First-principles data

When MgZnO2 (space group P4/mmm) (under +3% of biaxial strain in the (001) plane) is calculated with GGA-PBE, the calculated maximum bandgap in the neighbourhood of the Fermi energy is 1.149 eV and the calculated energy of the lowest unoccupied state relative to the highest occupied state is 1.149 eV. Experiment gives MgZnO2 (alloy, P63mc) a band gap of 4.5 eV (film).
We ran r²SCAN on substitutional Al on the Si site (AlSi) (site 1 of 2) in SnGeSi$_2$O$_8$ (space group Pm, monoclinic) (with 12.5% aluminum) and found that its calculated maximum bandgap in the neighbourhood of the Fermi energy is 3.169 eV and its calculated energy of the lowest unoccupied state relative to the highest occupied state is 0.000 eV.
We ran PW91 on InAl$_2$P$_2$As (space group P3m1, trigonal) and found that its calculated maximum bandgap in the neighbourhood of the Fermi energy is 1.413 eV and its calculated energy of the lowest unoccupied state relative to the highest occupied state is 1.413 eV.
We ran GGA-PBE on GaAl$_2$N$_3$ (space group P6$_3$mc, hexagonal) and found that its calculated maximum bandgap in the neighbourhood of the Fermi energy is 3.037 eV and its calculated energy of the lowest unoccupied state relative to the highest occupied state is 3.037 eV. In experiments on GaAl2N3 (alloy, P63mc), the band gap is 4.87 eV (film, optical transmittance and reflectance).
We ran HSE on substitutional Cd on the Zn site (CdZn) in zinc telluride (space group F-43m, cubic) (1/16 substitution) and found that its calculated maximum bandgap in the neighbourhood of the Fermi energy is 1.993 eV and its calculated energy of the lowest unoccupied state relative to the highest occupied state is 1.993 eV. Experiment gives undoped ZnTe (cubic, F-43m) a band gap of 2.26 eV (300 K).
We ran HSEsol on zinc-blende SiSn and found that its calculated maximum bandgap in the neighbourhood of the Fermi energy is 1.046 eV and its calculated energy of the lowest unoccupied state relative to the highest occupied state is 1.046 eV.
We ran r²SCAN on substitutional Zn on the In site (ZnIn) in CuPt-ordered InAlP$_2$ (space group R3m, rhombohedral) (1/7 substitution) and found that its calculated maximum bandgap in the neighbourhood of the Fermi energy is 1.633 eV and its calculated energy of the lowest unoccupied state relative to the highest occupied state is 0.000 eV. Experiment gives Al0.5In0.5P (alloy, F-43m) a smallest direct gap of 2.69 eV (film, 5 K).
When chalcopyrite BeSnAs$_2$ is calculated with GGA-PBEsol, the calculated maximum bandgap in the neighbourhood of the Fermi energy is 0.598 eV and the calculated energy of the lowest unoccupied state relative to the highest occupied state is 0.598 eV.
We ran HSE06@PBE on the neutral Ga vacancy (VGa) in hexagonal gallium nitride (supercell size: 36 atoms) and found that its calculated maximum bandgap in the neighbourhood of the Fermi energy is 1.081 eV, its calculated energy of the lowest unoccupied state relative to the highest occupied state is 0.479 eV, its total spin magnetic moment of the cell is 2.979 μ_B and its largest local magnetic moment (spin contribution) is 0.238 μ_B. Experiment gives undoped GaN (2H, P63mc) a band gap of 3.4 eV.
We ran rSCAN on substitutional I on the Cl site (ICl) in H$_6$AlO$_4$Cl (space group C2/c, monoclinic) (1/4 substitution) and found that its calculated maximum bandgap in the neighbourhood of the Fermi energy is 5.354 eV and its calculated energy of the lowest unoccupied state relative to the highest occupied state is 5.354 eV.
When Ni substituting for Co in VCoSi (space group I-4m2) (under -1% of biaxial strain in the (001) plane (on the ordered crystal's own axes), 25% Ni) is calculated with GGA-PBEsol, the calculated maximum bandgap in the neighbourhood of the Fermi energy is 0.649 eV and the calculated energy of the lowest unoccupied state relative to the highest occupied state is 0.000 eV.
When InGaAlSb$_3$ (space group P3m1, trigonal) is calculated with r²SCAN, the calculated maximum bandgap in the neighbourhood of the Fermi energy is 0.204 eV and the calculated energy of the lowest unoccupied state relative to the highest occupied state is 0.204 eV.
When MgCdZn$_2$O$_4$ (space group P3m1, trigonal) is calculated with GGA-PBE, the calculated maximum bandgap in the neighbourhood of the Fermi energy is 0.586 eV and the calculated energy of the lowest unoccupied state relative to the highest occupied state is 0.586 eV.
When wurtzite AlP (space group P63mc) is calculated with B3LYP, the calculated maximum bandgap in the neighbourhood of the Fermi energy is 3.461 eV and the calculated energy of the lowest unoccupied state relative to the highest occupied state is 3.461 eV. In the lab, AlP (phase not stated) shows a band gap of 2.45 eV (approximate).
We ran HSE06@PBE on substitutional Al on the Ga site (AlGa) (site 3 of 4) in Ga$_6$P$_5$As (space group R3, rhombohedral) (1/12 substitution) and found that its calculated maximum bandgap in the neighbourhood of the Fermi energy is 1.964 eV and its calculated energy of the lowest unoccupied state relative to the highest occupied state is 1.964 eV.
We ran HSE on substitutional Mn on the Li site (MnLi) (site 1 of 2) in beta-lithium phosphate (with 8.33% manganese) (remark: doubtful) and found that its calculated maximum bandgap in the neighbourhood of the Fermi energy is 2.724 eV. Measurements on undoped Li3PO4 (Pnma) find an optical gap of 8.37 eV (single crystal, 78 K, optical absorption edge at K = 100 cm-1).